Computed values

When BiZrHfAs (P-6m2) is calculated with r²SCAN, the free-carrier plasma frequency is 2.29 eV, the root-mean-square Fermi velocity is 4.15 ×10⁵ m/s, the figure of merit ρ$_{0λ}$ is 43.0 ×10⁻¹⁶ Ω m², the lowest free-carrier plasma energy is 2.00 eV, the plasma frequency along the direction where it is highest is 2.42 eV and the product of bulk resistivity and mean free path (ρ$_{0λ}$) along the optimal axis is 38.3 ×10⁻¹⁶ Ω m².

We ran r²SCAN on Ti2P (P-62m) and found that its lightness (L*) is 81, its redness (a*) is 1, its CIELAB b* is 15 and its chroma C* is 15.

When the 193Ir Mössbauer parameters of GaCuIrMg (F-43m) is calculated with r²SCAN, the Ir Mössbauer shift δ (w.r.t. Ir metal) is 0.44 mm/s and the QS(Ir) is 0.00 mm/s.

We ran r²SCAN on AlSiCN (P3m1) and found that its K/μ is 1.38, its speed of sound (longitudinal) is 11.5 km s⁻¹, its sound velocity v$_T$ (shear mode) is 6.97 km s⁻¹, its Debye-averaged speed of sound is 7.70 km s⁻¹, its Debye characteristic temperature is 1050 K and its minimum lattice thermal conductivity is 3.0 W/mK.

When Rh$_3$HfSc$_2$Si$_3$ (Amm2) is calculated with r²SCAN, the per-atom electron population of the occupied Sc(3d) states is 1.9, the band center ε_3d − E$_F$ of occupied Sc states is -2.39 eV, the per-atom electron population of the occupied Hf(5d) states is 3.0, the band center ε_5d − E$_F$ of occupied Hf states is -2.88 eV, the per-atom electron population of the occupied Rh(4d) states is 8.3 and the band center ε_4d − E$_F$ of occupied Rh states is -3.17 eV.

We ran r2SCAN+U shifted to the HSE06 gap on Mn$_6$MgBa$_{10}$O$_{24}$F$_2$ (P1) and found that its calculated absorption onset relative to the band gap is 0.34 eV, its energy at which direct absorption first reaches 10 per micrometre is 3.71 eV, its direct-transition absorption coefficient α(589 nm) is 0.00 per μm and its photovoltaic efficiency limit of a 0.5 μm film from direct optical transitions is 4.1 %.

When Sn$_4$AgPd$_3$Y$_2$ (P-4m2) is calculated with r²SCAN, the density of states at the Fermi level is 0.41 per eV per atom.

When Rh$_5$HfMg$_2$B$_2$ (P4/mbm) is calculated with r²SCAN, the (ρλ)_max (worst transport axis) is 31.5 ×10⁻¹⁶ Ω m².

We ran HSE06 on VErO$_4$ (I4$_1$/a) (remark: 4f levels left out) and found that its calculated direct band gap is 4.27 eV.

When Zr$_2$OS$_3$ (C2/m) is calculated with r²SCAN, the nearest-neighbour Zr–O distance is 2.15 Å and the nearest-neighbour Zr–S distance is 2.53 Å.

We ran HSE06 on MgTiNi₂Sb₂ (No. 122) and found that its calculated direct band gap is 0.54 eV, its calculated band gap with SOC is 0.54 eV and its calculated direct band gap with SOC is 0.54 eV. In the lab, MgTiNi2Sb2 (alloy, F-43m) shows a band gap of 0.22 eV (thermal activation of electrical conductivity).

We ran r²SCAN on CuNiCa (Cm) and found that its imaginary part of the dielectric constant due to interband transitions at 3 eV is 8.3 and its imaginary part of the dielectric constant due to interband transitions at 5 eV is 4.3.

We ran r²SCAN on YZn4 (I4/mmm) and found that its per-atom electron population of the occupied Y(4d) states is 2.7, its band center ε_4d − E$_F$ of occupied Y states is -1.88 eV, its per-atom electron population of the occupied Zn(3d) states is 10 and its band center ε_3d − E$_F$ of occupied Zn states is -7.40 eV.

When the 155Gd Mössbauer parameters of Mo$_2$GdSbO$_9$ (C2/c) is calculated with r²SCAN, the mean IS (vs. SmPd$_3$ source) is 0.59 mm/s.

When PdCo$_4$Se$_8$ (F-43m) is calculated with r²SCAN, the per-atom electron population of the occupied Co(3d) states is 7.7, the band center ε_3d − E$_F$ of occupied Co states is -1.74 eV, the per-atom electron population of the occupied Pd(4d) states is 9.0, the band center ε_4d − E$_F$ of occupied Pd states is -3.15 eV, the per-atom electron population of the occupied Se(4p) states is 4.3 and the band center ε_4p − E$_F$ of occupied Se states is -3.65 eV.

We ran r2SCAN+U+rVV10 on Mg2CrBr6 (C2/m) and found that its m$_h$* along b is 1.0 m_0.

We ran r2SCAN+U on MoUBa$_2$O$_6$ (Fm-3m) and found that its net magnetic moment μ is 0.0 μB/atom.

We ran HSE06 on ZnCaOS (Cmc2$_1$) and found that its calculated direct band gap is 3.94 eV and its calculated band gap with SOC is 3.94 eV. Experimentally, ZnCaOS (hexagonal, P63mc) has a band gap of 3.7 eV.

We ran r²SCAN on Ca2AgSi2 (C2/m) and found that its density of states at the Fermi level is 0.31 per eV per atom.

We ran r²SCAN on Nb$_6$TiHf (Cmmm) and found that its magnitude of the Ti spin magnetic moment with spin-orbit coupling is 0.51 Bohr magnetons and its net spin magnetisation including spin-orbit coupling is 1.07 μB per formula unit.

When Pd$_2$TiZr$_3$ (P4mm) is calculated with r²SCAN, the N_4d(E$_F$) of Zr in states/(eV·Zr atom) is 0.69, the N_3d(E$_F$) of Ti in states/(eV·Ti atom) is 0.82 and the N_4d(E$_F$) of Pd in states/(eV·Pd atom) is 0.25.

We ran r²SCAN on SnAu$_6$Pd$_5$ (Immm) and found that its imaginary part of the dielectric constant due to interband transitions at 0.5 eV is 94, its imaginary part of the dielectric constant due to interband transitions at 0.75 eV is 47, its imaginary part of the dielectric constant due to interband transitions at 1 eV is 33, its imaginary part of the dielectric constant due to interband transitions at 1.25 eV is 24, its imaginary part of the dielectric constant due to interband transitions at 1.5 eV is 21 and its imaginary part of the dielectric constant due to interband transitions at 2 eV is 15.

When UO$_2$Br$_2$·3H$_2$O (P2$_1$/c) is calculated with HSE06, the calculated direct band gap is 3.36 eV, the calculated band gap with SOC is 3.03 eV and the calculated direct band gap with SOC is 3.03 eV.

When Ga$_5$Rh$_6$Hf (Cmmm) is calculated with r²SCAN, the volume per atom is 14 Å³/atom.

When LaCa (P-3m1) is calculated with r²SCAN, the saturation magnetisation μ_0M_s is 0.020 T and the spin polarization at E$_F$ is -13 %.

We ran r²SCAN on NbHfSb (I4/mmm) and found that its ΔH$_f$ is -0.5 eV atom⁻¹.

We ran r²SCAN on GaLi$_2$BO$_4$ (I-4) and found that its volume per atom is 9 Å³/atom.

When Ni$_{14}$CrSi (P4/mmm) is calculated with r²SCAN, the calculated band gap is 0.0 eV.

When Ti5AlPb2 (I4/mcm) is calculated with r²SCAN, the per-atom electron population of the occupied Ti(3d) states is 2.9, the band center ε_3d − E$_F$ of occupied Ti states is -1.30 eV, the per-atom electron population of the occupied Al(3p) states is 2.6, the band center ε_3p − E$_F$ of occupied Al states is -2.62 eV, the per-atom electron population of the occupied Pb(6s) states is 1.5 and the band center ε_6s − E$_F$ of occupied Pb states is -9.53 eV.

When W2Mo (C2/m) is calculated with r²SCAN, the mean net atomic charge of W from Bader analysis is -0.05 e and the mean net atomic charge of Mo from Bader analysis is 0.10 e.

When IrCrHgO$_6$ (C2) is calculated with r²SCAN, the nearest-neighbour Cr–O distance is 1.87 Å, the nearest-neighbour Ir–O distance is 1.90 Å and the nearest-neighbour Hg–O distance is 2.18 Å.

We ran HSE06 on Cs2PbNiBr6 (Fm-3m) and found that its calculated direct band gap is 2.83 eV and its calculated band gap with SOC is 2.55 eV.